Calculated properties

According to HSE06, AuAl₂S₃I (Cm) has a theoretical E_gap of 2.35 eV. At the HSE06 level, CsK₂I₃ (P3̄m1) shows a theoretical E_gap of 4.81 eV. At the rMS-RPBEl level, VPb₂Br₆ (C2/m) shows a directionally averaged hole effective mass (harmonic mean) of 1.752 m0 and a maximum atom-resolved spin moment of 2.657 Bohr magnetons. At the LDA level, ZnSiN₂ (zinc silicon nitride) (R3̄m) shows a cell volume per atom of 8.4 Å3/atom. At the optB86b-vdW level, HgGeS (P3m1) shows a second-order elastic constant C33 of 24.14 GPa, a second-order elastic constant C44 of 1.64 GPa and a ν_VRH of 0.371. According to SevenNet-l3i5 (machine-learned potential), Mg3Ru2Ag (P4/mmm) has a second-order elastic constant C44 of 34.96 GPa and a ν_VRH of 0.354. At the HSE12s level, NaHgSbO₄ (I4̄) (remark: doubtful: it relaxed to a cell whose proportions differ from the given one's by over 8%) shows a theoretical E_gap of 3.11 eV. According to GGA-PBEsol, RbCaH2F (P4/mmm) has a second-order elastic constant C13 of 16.05 GPa, a second-order elastic constant C33 of 114.3 GPa, a second-order elastic constant C44 of 20.22 GPa, a ν_VRH of 0.215, an isotropic aggregate V_P of 4.779 km s⁻¹ and a polycrystalline shear wave velocity of 2.881 km s⁻¹. According to LDA, Sc₂Se₃ (scandium(III) selenide) (R3̄m) has a theoretical E_gap of 0.81 eV. Experimentally, Sc2Se3 (Fddd) has a band gap of 2.13 eV. According to PET-OMAD-S (machine-learned potential), CdZn₇S₇Se (P3m1) (remark: without LO-TO splitting) has a highest Γ-point phonon frequency of 336 1/cm. According to r²SCAN, ordered Hg₀.₄Zn₀.₆S (R3m) (uniaxial strain ε = -1% along [112̄0]) has a theoretical E_gap of 0.92 eV. According to PET-OMat-S (machine-learned potential), Ba₃SrAg₄Se₆ (Cm) (-1.5% biaxial strain parallel to (100)) has a cell volume per atom of 28.1 Å3/atom. At the MACE-MPA-0 (machine-learned potential) level, ZrCu₂ (Cmcm) shows a softest optical mode frequency at q = 0 (negative if unstable) of 57.64 1/cm. At the GGA-PBEsol level, Ta₄CoSi (I422) shows a ρλ figure of merit for basal-plane transport of 12.74 10⁻¹⁶ Ω m², a c-axis resistivity–mean free path product of 15.15 10⁻¹⁶ Ω m², a ν_VRH of 0.304, an isotropic aggregate V_P of 5.074 km s⁻¹, a polycrystalline shear wave velocity of 2.691 km s⁻¹ and a Debye temperature from elastic constants of 359.3 K. As measured, Ta4CoSi (P4/mcc) has a Debye temperature of 346 K (polycrystal, calorimetric, heat capacity at 0.6-10 K). At the MN15 level, SrAl₂Te₄ (P4/nbm) shows a theoretical E_gap of 3.54 eV. At the WC level, Hf3TiGe2 (Fmm2) shows a ΔE_f of -0.66 eV atom⁻¹. At the HSE06+D3 level, Hf2ZrSSe5 (Cm) (-1% biaxial strain in the (001) plane) shows a softest optical mode frequency at q = 0 (negative if unstable) of 57.82 1/cm. At the r2SCAN+SOC level, ScZrN (P-6m2) (-1.5% biaxial strain in the (11-20) plane) shows an electronic density of states near the Fermi level (within about 0.2 eV) of 0.331 states/eV per atom, an elastic strain energy of 6.324 meV atom⁻¹ and a mean biaxial stress (tension positive) of -4.337 GPa. According to r²SCAN, Pb₂SnSe₂Te (P3̄m1) (+1.5% biaxial strain parallel to (101̄0)) (remark: without LO-TO splitting) has a highest Γ-point phonon frequency of 139 1/cm. At the r²SCAN level, ordered In₀.₄Ga₀.₆Sb (I4̄m2) (remark: without LO-TO splitting) shows a highest Γ-point phonon frequency of 216 1/cm. At the rMS-RPBEl level, AlSb (P63/mmc) (+2% biaxial strain in the (0001) plane, other dimensions held) shows an electronic density of states near the Fermi level (within about 0.2 eV) of 0.381 states/eV per atom, a mean magnitude of the group velocity on the Fermi surface of 8.348 10⁵ m/s and a mean biaxial stress (tension positive) of 2.513 GPa. According to GGA-PBEsol, Mg3HgO4 (Cmmm) (remark: without LO-TO splitting) has a highest Γ-point phonon frequency of 560 1/cm. According to HSE06, K₂ZnPbO₄ (P2/m) (lattice parameters set to K₂CdPbO₄ values) (remark: without LO-TO splitting) has a highest Γ-point phonon frequency of 489 1/cm. According to HSE06, Li₃InAl₂S₆ (I4̄) has a theoretical E_gap of 4.26 eV. According to HSE06, InAlSb2 (P-4m2) has a cell volume per atom of 32.1 Å3/atom. At the rev-vdW-DF2 level, WTiSiGe₃ (Cm) (remark: doubtful: it includes the strain energy of another functional's geometry) shows a ΔE_f of -0.19 eV atom⁻¹. According to PBEsol+SOC, TaWN (P31m) has an electronic density of states near the Fermi level (within about 0.2 eV) of 0.468 states/eV per atom. At the revTPSS level, CsAlO₂ (cesium aluminate) (I4₁/amd) shows a ΔE_f of -2.56 eV atom⁻¹. At the GGA-PBEsol level, ordered TiSi₀.₅Sn₀.₅ (I4̄m2) shows a Debye temperature from elastic constants of 439.4 K. According to rSCAN, AlB2-type titanium diboride has a cell volume per atom of 8.5 Å3/atom. Experiment gives it a volume of 8.55 Å³/atom (diffraction). According to HSE06+D3(BJ), CdSn3O4 (Amm2) (+1% biaxial strain in the (001) plane) has a cell volume per atom of 16.5 Å3/atom. At the r²SCAN level, wurtzite boron arsenide (P6₃mc) shows a cell volume per atom of 13.7 Å3/atom. Experimentally, BAs (F-43m) has a volume of 13.63 Å³/atom (diffraction).